Pd2Cu2Au (space group C2/m, monoclinic)
functional: DFT (r2SCAN)
volume: 14.2 Å³/atom

CaNiGa2 (space group Cmcm, orthorhombic)
functional: DFT (r2SCAN)
volume: 18.0 Å³/atom
measured: volume = 18.29 Å³/atom (293 K, diffraction)

Ni7Pd (space group P-6m2)
functional: DFT (r2SCAN)
volume: 11.2 Å³/atom

Ga2GeBi (space group I-42d, tetragonal)
functional: r²SCAN+rVV10
volume: 26.8 Å³/atom

La5MgAg4 (space group P4/mmm, tetragonal)
functional: DFT (r2SCAN)
volume: 28.5 Å³/atom

BaLaAuTe3 (space group Pnma, orthorhombic)
functional: r²SCAN+rVV10
volume: 33.6 Å³/atom

RhICl2 (space group C2/m)
functional: r²SCAN+rVV10
volume: 25.4 Å³/atom

Li2AgZrF8 (space group I-4)
functional: DFT (r2SCAN)
volume: 11.4 Å³/atom

Y11Pd4Al9 (space group Cmmm, orthorhombic)
functional: DFT (r2SCAN)
volume: 22.6 Å³/atom

VSbO2Cl (space group P21/m)
functional: r²SCAN+U
volume: 15.9 Å³/atom

CaAg2Ge (space group P4/nmm, tetragonal)
functional: DFT (r2SCAN)
volume: 22.6 Å³/atom

CsAuI2Br2 (space group P21/c, monoclinic)
functional: r²SCAN+rVV10
volume: 37.8 Å³/atom

Pd6ZnAl5 (space group Immm, orthorhombic)
functional: DFT (r2SCAN)
volume: 14.2 Å³/atom

YMgPt4 (space group F-43m, cubic)
functional: DFT (r2SCAN)
volume: 17.9 Å³/atom

NaCaAs (space group Pnma, orthorhombic)
functional: DFT (r2SCAN)
volume: 24.4 Å³/atom

Hf2Ni3AuAl2 (space group P3m1, trigonal)
functional: DFT (r2SCAN)
volume: 15.2 Å³/atom

Sr3Fe2Ge3O12 (space group Ia-3d, cubic)
functional: r²SCAN+U
volume: 12.6 Å³/atom

ordered Hf0.5Ti0.5Mn2 (space group R3m, rhombohedral)
functional: DFT (r2SCAN)
volume: 14.9 Å³/atom

Pd4Pt4Sn (space group I4/mmm)
functional: DFT (r2SCAN)
volume: 15.5 Å³/atom

RbTl2IF2 (space group P21/m)
functional: r²SCAN+rVV10
volume: 28.3 Å³/atom

RhIr2Cu (space group C2/m, monoclinic)
functional: DFT (r2SCAN)
volume: 13.5 Å³/atom

K4Re2OCl10 (space group I4/mmm, tetragonal)
functional: r²SCAN+rVV10
volume: 25.0 Å³/atom

Rb3K4AgCl8 (space group C2/m, monoclinic)
functional: r²SCAN+rVV10
volume: 30.7 Å³/atom

CaLaC (space group C2/m, monoclinic)
functional: DFT (r2SCAN)
volume: 31.4 Å³/atom